DFT results

LDA run on orthorhombic ZrSi2C3 (space group Imm2), -1.2% (100) biaxial strain finished: theoretical band gap = 0.27 eV
r²SCAN run on post-perovskite CaRuO3 (remark: without LO-TO splitting) finished: top optical phonon = 646 cm⁻¹
HSE run on monoclinic K2CaCd2Te4 (potassium calcium cadmium telluride) (space group C2/m) finished: theoretical smallest direct gap = 2.103 eV
GGA-PBEsol run on CsLaSeTe (space group R3m) finished: elastic constant C13 = 20.30 GPa, elastic constant C33 = 51.85 GPa, elastic constant C44 = 18.67 GPa, Poisson's ratio (Hill average) = 0.269, longitudinal speed of sound in a polycrystal = 3.181 km/s, transverse speed of sound in a polycrystal = 1.788 km/s
GGA-PBEsol run on tetragonal SrNbNO2 (space group P4mm), +1.5% shear deformation between [100] and [001] (remark: without LO-TO splitting) finished: top optical phonon = 782 cm⁻¹
BLYP run on rhombohedral MoF3 (molybdenum fluoride) (space group R-3c) (remark: not the ground state) finished: largest spin moment on one atom = 2.478 μB [experiment: ordered moment = 3 μB (rhombohedral VF3 type, for Mo, approximate, neutron diffraction)]
GGA-PBEsol run on monoclinic In2O3 (indium oxide) (space group C2/m), -1.5% axial strain in the [100] direction finished: volume = 12.2 Å³ per atom [experiment: unstrained In2O3 (R-3c): volume = 12.61 Å³/atom (diffraction)]
SevenNet-l3i5 (machine-learned potential) run on Cu3Ti-type Cu3Sn, +0.8% (001) biaxial strain (remark: without LO-TO splitting) finished: top optical phonon = 206 cm⁻¹
r²SCAN run on monoclinic intermetallic FePtNi4 (space group P2/m) finished: lattice constant a = 3.612 Å, lattice constant b = 3.634 Å, lattice constant c = 5.639 Å, density = 11.51 g/cm³, mean distance to the nearest neighbour = 2.500 Å, mean distance from Fe to its 12 nearest neighbours = 2.568 Å
vdW-DF2 run on tetragonal intermetallic V2Ir3In (space group P4/mmm) finished: volume = 16.3 Å³ per atom
r²SCAN run on tetragonal intermetallic TaNb5Fe2 (space group I4/mmm) finished: bulk modulus = 173 GPa
PBEsol0 run on trigonal KIrS2 (potassium iridium sulfide) (space group P-3m1) finished: lowest optical phonon at the zone centre (negative if imaginary) = 103.3 cm⁻¹
SevenNet-l3i5+D3(BJ) (machine-learned potential) run on Cs4ZnP2 (space group R-3m), -0.8% biaxial strain in the (0001) plane finished: volume = 43.2 Å³ per atom
r²SCAN run on RaBaSe2 (space group R-3m) finished: density = 5.636 g/cm³, mean distance to the nearest neighbour = 3.357 Å, lattice constant a = 4.769 Å, lattice constant c = 23.39 Å, mean distance from the Ba site to its 6 nearest neighbours = 3.340 Å
GGA-PBEsol run on Cd4SSe2Te (space group I-42m) finished: hole mass (harmonic mean over directions) = 0.168 m_e, shear modulus (Hill average) = 15.53 GPa, Young's modulus (Hill average) = 42.31 GPa, elastic constant C11 = 63.18 GPa, elastic constant C12 = 45.03 GPa, elastic constant C13 = 45.22 GPa
r²SCAN run on tetragonal Ca2SSe (space group P4/mmm), +0.75% (001) biaxial strain finished: volume = 25.0 Å³ per atom
MS2 run on ferroelectric LiNbO3 (space group R3c) finished: energy of formation = -2.74 eV per atom [experiment: formation enthalpy = -1342 kJ/mol, or -2.782 eV/atom (rhombohedral, powder, 298 K, oxide melt solution calorimetry with thermochemical cycle)]
HSE run on trigonal Cs3LiMoWO8 (space group P3m1) finished: density = 4.509 g/cm³, mean distance to the nearest neighbour = 2.054 Å, lattice constant a = 6.310 Å, lattice constant c = 8.687 Å, mean distance from the Li site to its 6 nearest neighbours = 2.736 Å
r²SCANh run on orthorhombic Sr4SbCl5 (space group Immm), lattice parameters set to Ba4SbCl5 values finished: theoretical smallest direct gap = 2.393 eV
r²SCAN run on rhombohedral SnGe3Si6 (space group R3m), +2.4% (0001) biaxial strain (remark: without LO-TO splitting) finished: top optical phonon = 475 cm⁻¹
PET-OMat-S (machine-learned potential) run on rock salt TaC (space group Fm-3m), -1.5% (110) biaxial strain (remark: without LO-TO splitting) finished: top optical phonon = 564 cm⁻¹
r²SCAN run on La2AgAu3Si4 (space group C222) finished: volume = 19.6 Å³ per atom
GGA-PBEsol run on tetragonal GaMoO4F (space group P4/nmm), at p = 8 GPa finished: theoretical smallest direct gap = 3.139 eV
PET-OMat-S (machine-learned potential) run on orthorhombic AgCu2PS4 (space group Pmn2_1), +1.6% (001) biaxial strain finished: energy relative to the unstrained cell = 3.639 meV/atom, mean in-plane stress, positive in tension = 1.908 GPa
HSE run on tetragonal LiCa2AlO4 (lithium calcium aluminum oxide) (space group I-42m) finished: theoretical band gap = 4.95 eV
optB88-vdW run on orthorhombic Pb3S2Se (space group Cmcm) (remark: doubtful: it includes the strain energy of another functional's geometry) finished: energy of formation = -0.69 eV per atom
r²SCAN+SOC run on Sc2MoAl2Ga (space group C2/m) finished: volume = 17.8 Å³ per atom
GGA-PBEsol run on triclinic intermetallic Nb8MoW (space group P-1) finished: longitudinal speed of sound in a polycrystal = 5.114 km/s, transverse speed of sound in a polycrystal = 2.106 km/s, elastic Debye temperature = 275.8 K
MACE-MPA-0 (machine-learned potential) run on hexagonal YCuGe (yttrium copper germanide) (space group P6_3mc) finished: bulk modulus = 80 GPa
MS-B86bl run on cubic intermetallic Mg3Ca (space group Fm-3m) finished: volume = 27.1 Å³ per atom
r²SCAN run on HfNi2Si2 (space group I4/mmm), at 10 GPa finished: lattice constant a = 3.655 Å, lattice constant c = 9.520 Å, density = 9.191 g/cm³, mean distance to the nearest neighbour = 2.336 Å
r²SCAN run on monoclinic Zn2Y2Cu2As3P (space group Cm), +2% (001) biaxial strain finished: volume = 19.4 Å³ per atom